Simulation summary

Experimentally, Y2Ti2O7 (Fd-3m) has a formation enthalpy of -3870 kJ/mol, or -3.65 eV/atom (powder, 298.15 K, oxide melt solution calorimetry). Calculations on Y2Ti2O7 [C2/m] with r²SCAN yield a formation energy of -3.61 eV/atom. With r2SCAN+U, we obtain for CoMnO8P2 [No. 11] a formation energy of -2.11 eV/atom. With r2SCAN+rVV10, we obtain for BSe [No. 166] a formation energy of -0.23 eV/atom. Calculations on GaAlAsP [R3m] with r²SCAN yield a formation energy of -0.57 eV/atom. Calculations on RbSmS2 [R-3m] with r2SCAN+rVV10 yield a formation energy of -2.16 eV/atom. With r²SCAN, we obtain for Rb2Li2GeO4 [P-1] a formation energy of -1.99 eV/atom. Calculations on AgScV2O7 [C2] with r²SCAN yield a formation energy of -2.56 eV/atom. With r2SCAN+rVV10, we obtain for BiPdTe [No. 198] a formation energy of -0.36 eV/atom. With r2SCAN+rVV10, we obtain for Mo2O11Se2Sr [No. 2] a formation energy of -1.87 eV/atom. Calculations on Br7ThTl3 [No. 8] with r2SCAN+rVV10 yield a formation energy of -1.39 eV/atom. With r²SCAN, we obtain for GaCr4Se8 [F-43m] a formation energy of -0.78 eV/atom. Calculations on LaO6ScTe [No. 163] with r²SCAN yield a formation energy of -2.71 eV/atom. With r²SCAN, we obtain for CuF3Rb [No. 140] a formation energy of -2.38 eV/atom. Calculations on CaRhF5 [C2/c] with r²SCAN yield a formation energy of -2.82 eV/atom. Calculations on Cu2ZnSiSe2S2 [C2] with r²SCAN yield a formation energy of -0.58 eV/atom. Calculations on AgAuGa2O4 [No. 187] with r²SCAN yield a formation energy of -1.38 eV/atom. In experiments on Li2O3Si (Cmc21), the formation enthalpy is -381.2 kcal/mol (single crystal, 298 K). With r²SCAN, we obtain for Li2O3Si [No. 36] a formation energy of -2.73 eV/atom. With r2SCAN+rVV10, we obtain for KSmTe2 [R-3m] a formation energy of -1.67 eV/atom. With r2SCAN+rVV10, we obtain for Er(OH)2Cl [P21/m] a formation energy of -2.39 eV/atom. With r²SCAN, we obtain for LiPr2(CN2)2F3 [C2/c] a formation energy of -2.06 eV/atom. With r²SCAN, we obtain for Sr2Mg2P3 [C2/m] a formation energy of -1.15 eV/atom. With r²SCAN, we obtain for Ag2F6Rh [No. 136] a formation energy of -1.54 eV/atom. In experiments on Ca2Fe2O5 (Pnma), the formation enthalpy is -511.3 kcal/mol (298 K). With r2SCAN+U, we obtain for Ca2Fe2O5 [Pnma] a formation energy of -2.45 eV/atom. Calculations on Ba2SrF6 [Immm] with r²SCAN yield a formation energy of -4.19 eV/atom.